When Mg at the Ga position in ordered In0.75Ga0.25N [P3m1] (1/4 substitution) is calculated with GGA-PBE, the lattice constant a is 3.505 Å, the lattice constant c is 11.36 Å, the mean distance from the doped site to its 4 nearest neighbours is 2.149 Å and the change in volume per atom is 0.586 %.

We ran GGA-PBE on ReO3-type AlF3 and found that its lattice constant a is 3.649 Å.

We ran GGA-PBEsol on KBiS2 [P4/mmm] and found that its lattice constant a is 4.186 Å, its lattice constant c is 5.693 Å, its density is 5.196 g/cm³, its mean distance to the nearest neighbour is 2.847 Å and its shortest distance between two atoms is 2.847 Å.

When chalcopyrite CuInS2 [I-42d] is calculated with GGA-PBE, the lattice constant a is 5.575 Å and the lattice constant c is 11.21 Å. When it is measured, a = 5.528, c = 11.08 Å (chalcopyrite, 298 K).

We ran GGA-PBE on Zn at the Ga position (next to 4 Sb) in Ga3AsSb2 [P3m1] (1/12 substitution) and found that its lattice constant a is 4.270 Å, its lattice constant c is 10.56 Å, its mean distance from the doped site to its 4 nearest neighbours is 2.615 Å and its change in volume per atom is -0.637 %.

We ran r2SCAN meta-GGA on LiGaO2 [Pna21] and found that its lattice constant a is 5.411 Å, its lattice constant b is 6.355 Å, its lattice constant c is 5.008 Å, its density is 4.191 g/cm³, its mean distance to the nearest neighbour is 1.879 Å and its mean distance from Ga to its 4 nearest neighbours is 1.857 Å. Measurements on it find a = 5.395, b = 6.367, c = 5.005 Å (diffraction, on the paper's own axes) and a density of 4.175 g/cm³ (orthorhombic).

When TiVSi4 [F222] is calculated with GGA-PBE, the lattice constant a is 4.694 Å, the lattice constant b is 8.127 Å, the lattice constant c is 8.457 Å, the density is 4.347 g/cm³, the mean distance to the nearest neighbour is 2.501 Å and the mean distance from V to its 10 nearest neighbours is 2.635 Å.

We ran PBE+D3(BJ) on Sb at the Te position in PtTe [R-3m] (12.5% Sb doping) and found that its lattice constant a is 3.962 Å, its lattice constant c is 19.65 Å, its mean distance from the doped site to its 3 nearest neighbours is 2.609 Å and its change in volume per atom is -0.200 %.

We ran DFT-LDA on Ge at the P position in MgHfP2 [R-3m] (1/14 substitution) and found that its lattice constant a is 3.680 Å, its lattice constant c is 18.39 Å, its mean distance from the doped site to its 6 nearest neighbours is 2.668 Å and its change in volume per atom is 0.760 %.

When Se at the S position in NaLi2PS4 [I-4] (1/16 substitution) is calculated with GGA-PBE, the lattice constant a is 5.691 Å, the lattice constant c is 11.08 Å, the mean distance from the doped site to its nearest neighbour is 2.229 Å and the change in volume per atom is 1.028 %.

We ran GGA-PBEsol on Sn at the Ti position in antiferrodistortive SrTiO3 (1/8 substitution) and found that its lattice constant a is 5.517 Å, its lattice constant c is 7.874 Å, its mean distance from the doped site to its 6 nearest neighbours is 2.032 Å and its change in volume per atom is 1.522 %.

When GaSb [P3m1] is calculated with r2SCAN meta-GGA, the lattice constant a is 4.323 Å and the lattice constant c is 7.127 Å.

We ran PBE+D3(BJ) on Si at the Bi position (site 3 of 4) in ordered BiI0.75Br0.25 [Cm] (1/12 substitution) and found that its lattice constant a is 14.43 Å, its lattice constant b is 4.298 Å, its lattice constant c is 10.40 Å, its mean distance from the doped site to its 5 nearest neighbours is 2.846 Å and its change in volume per atom is -2.074 %.

We ran GGA-PBE on CoNi2Si6 [P-3m1] and found that its lattice constant a is 3.803 Å, its lattice constant c is 9.414 Å, its density is 4.857 g/cm³, its mean distance to the nearest neighbour is 2.314 Å and its shortest distance between two atoms is 2.289 Å.

When Sn3N4 [P31c] is calculated with GGA-PBE, the lattice constant a is 9.199 Å and the lattice constant c is 6.654 Å.

We ran GGA-PBE on Sb at the Sn position (site 2 of 2) in Sn4Bi2Se7 [C2/m] (25% Sb doping) and found that its lattice constant a is 13.57 Å, its lattice constant b is 6.086 Å, its lattice constant c is 9.501 Å, its mean distance from the doped site to its 6 nearest neighbours is 2.995 Å and its change in volume per atom is 0.614 %.

When Ga at the Zn position in Cd2ZnTe3 [I-4m2] (1/5 substitution) is calculated with GGA-PBEsol, the lattice constant a is 4.511 Å, the lattice constant c is 19.17 Å, the mean distance from the doped site to its 4 nearest neighbours is 2.781 Å and the change in volume per atom is 1.350 %.

We ran GGA-PBEsol on ScVSn2 [Pmn2_1] and found that its lattice constant a is 4.242 Å, its lattice constant b is 7.078 Å, its lattice constant c is 5.477 Å, its density is 6.731 g/cm³, its mean distance to the nearest neighbour is 2.754 Å and its shortest distance between two atoms is 2.706 Å.

We ran GGA-PBE on Si [C2/m] and found that its lattice constant a is 13.90 Å, its lattice constant b is 3.867 Å and its lattice constant c is 6.361 Å.

When LiNiSSe [P3m1] is calculated with GGA-PBEsol, the lattice constant a is 3.462 Å, the lattice constant c is 5.876 Å, the density is 4.810 g/cm³, the mean distance to the nearest neighbour is 2.384 Å and the shortest distance between two atoms is 2.312 Å.

We ran DFT-LDA on C substituting for N (next to 3 Al and 1 Sc) in ScAlN2 [R3m] (1 in 14) and found that its lattice constant a is 3.249 Å, its lattice constant c is 15.96 Å, its mean distance from the doped site to its 4 nearest neighbours is 2.067 Å and its change in volume per atom is 0.986 %.

We ran GGA-PBEsol on ordered W0.5Mo0.5Si2 [P2] and found that its lattice constant a is 6.592 Å, its lattice constant b is 4.582 Å and its lattice constant c is 7.935 Å.

When ordered YTa0.5Nb0.5O4 [C2] is calculated with GGA-PBEsol, the lattice constant a is 6.963 Å, the lattice constant b is 10.90 Å and the lattice constant c is 5.046 Å.

We ran GGA-PBE on B2NAs [C2/m] and found that its lattice constant a is 13.23 Å, its lattice constant b is 2.634 Å, its lattice constant c is 5.380 Å and its β of the conventional cell is 104.4 °.